Simulation summary

Crystal, Space group, System, Theory, Atomic volume [A^3/atom], experiment
GaAgO2, P3m1, -, MACE-MPA-0 (machine-learned potential), 13.9, "GaAgO2 (Pna21): volume = 13.59 Å³/atom (293 K, diffraction)"
Ti6BSi2, P-62m, +1.6% biaxial strain in the (0001) plane, PBE, 15.0, unstrained Ti6BSi2 (P-62m): volume = 14.86 Å³/atom (diffraction)
Nb2ZnCdS7, C2, -, PBEsol, 23.1, -
layered hexagonal ScN, -, -, PET-OMAD-S+D3(BJ) (machine-learned potential), 12.8, ScN (Fm-3m): volume = 10.94 Å³/atom (diffraction)
Zn3MgO4, Cm, pressurized to 5 GPa, MACE-MPA-0 (machine-learned potential), 11.9, -
InScO2Se, P2/m, pressurized to 15 GPa, AM05, 14.7, -
alpha-BeCl2, -, "biaxial ε∥ = -1%, (100) plane", MACE-MPA-0+D3(BJ) (machine-learned potential), 22.3, unstrained BeCl2 (Ibam): volume = 22.58 Å³/atom (diffraction)
Zn3MgS4, Pm, -, MACE-MPA-0 (machine-learned potential), 21.0, -